Simulation summary

Task: estimate the r2SCAN result for Fe$_{3}$Co$_{3}$NiPt (C2/m, No. 12).
Answer: computed E$_{gap}$ 0.00 eV

Task: estimate the rMS-RPBEl result for the Hg$_{2}$ZnS$_{3}$ (010) surface (Cmc2$_{1}$, No. 36) (10.5 Å thin film).
Answer: computed E$_{gap}$ 1.13 eV

Q: What does r2SCAN give for the (010) surface of Fe2Zr3Si4 (C2/m) (3.9 Å film)?
A: The computed E$_{gap}$ is 0.00 eV.

Task: estimate the r2SCAN+SOC result for the Pd$_{4}$AuSn (100) surface (C2/m, No. 12) (16.7 Å thin film).
Answer: computed E$_{gap}$ 0.00 eV

Q: What does HSE06 give for the HfAuAl (11-20) surface (P-6m2, No. 187) (11.0 Å thin film)?
A: The computed E$_{gap}$ is 0.00 eV.

Q: What does PBEsol give for the V$_{5}$MoFe$_{4}$ (110) surface (P4/mmm, No. 123) (4.1 Å thin film)?
A: The computed E$_{gap}$ is 0.00 eV.

Q: What does r2SCAN give for the Ca$_{3}$Ga$_{2}$Ge$_{2}$ (010) surface (Immm, No. 71) (6.7 Å thin film)?
A: The computed E$_{gap}$ is 0.00 eV.

Task: estimate the r2SCAN+D3(BJ)-ATM result for a sheet of Li2RuBr6 (P-31m) (2 layers) (remark: doubtful: the run may have ended in a false, metastable or unconverged electronic or spin state).
Answer: computed E$_{gap}$ 0.00 eV

Task: estimate the HSE06 result for CaZnPH (P63mc).
Answer: computed E$_{gap}$ 1.66 eV

In experiments on GaAlO3 (alloy, R-3c), the band gap is 6.45 eV (film, XPS energy-loss onset).
Q: What does DSH give for GaAlO$_{3}$ (P2$_{1}$/m, No. 11)?
A: The computed E$_{gap}$ is 7.18 eV.

Task: estimate the HISS result for the Sr$_{2}$AsI (11-20) surface (R-3m, No. 166) (4.6 Å thin film).
Answer: computed E$_{gap}$ 1.96 eV

Task: estimate the LDA result for the (101) surface of Rb2TcCl2Br4 (I4/mmm) (5.8 Å film).
Answer: computed E$_{gap}$ 0.00 eV

Task: estimate the PBEsol result for a (110) film of MnAu2Zn (about 9 Å thick, with Pt for the outermost Au).
Answer: computed E$_{gap}$ 0.00 eV

In the lab, Te (P3121) shows a band gap of 0.34 eV (at 10 K, by optical absorption, on a single crystal).
Q: What does HSEsol give for the trigonal tellurium (0001) surface (P3$_{1}$21, No. 152) (4.0 Å thin film)?
A: The computed E$_{gap}$ is 0.00 eV.

Task: estimate the r2SCAN result for Ga$_{4}$BP$_{5}$ (R3m, No. 160).
Answer: computed E$_{gap}$ 0.95 eV

Q: What does HSE06 give for SrCa2Zn2Ga7 (R-3m)?
A: The computed E$_{gap}$ is 0.00 eV.

Q: What does HISS give for a (11-20)-cut slab of MgScIr$_{2}$Ga$_{2}$ (roughly 9 Å in thickness, outermost Ga sites occupied by Ge)?
A: The computed E$_{gap}$ is 0.00 eV.

Q: What does HISS give for the BaRhPt$_{2}$Ga$_{4}$ (10-10) surface (R-3m, No. 166) (3.7 Å thin film)?
A: The computed E$_{gap}$ is 0.00 eV.

Q: What does HISS give for the YRh$_{2}$Zn$_{2}$ (100) surface (P4/mbm, No. 127) (10.8 Å thin film)?
A: The computed E$_{gap}$ is 0.00 eV.

Q: What does HSE06 give for Hf5Zr3N8O4 (Imm2)?
A: The computed E$_{gap}$ is 2.89 eV.

Task: estimate the rev-vdW-DF2 result for a two-dimensional structure of Hf$_{2}$ZrS$_{4}$Te$_{2}$ (C2/m, No. 12) (layer count 1) (remark: doubtful: the gap is so narrow that the bands may be crossed or inverted).
Answer: computed E$_{gap}$ 0.09 eV

Q: What does HSE12s give for a (110)-cut slab of TiNb (ca. 10 Å thick)?
A: The computed E$_{gap}$ is 0.00 eV.

Task: estimate the HSEsol result for the (100) surface of RbLiCl2 (Cmcm) (6.1 Å film).
Answer: computed E$_{gap}$ 5.63 eV

Q: What does HSE06 give for intermetallic CeRu4Sn6 (I-42m, No. 121)?
A: The computed E$_{gap}$ is 0.18 eV.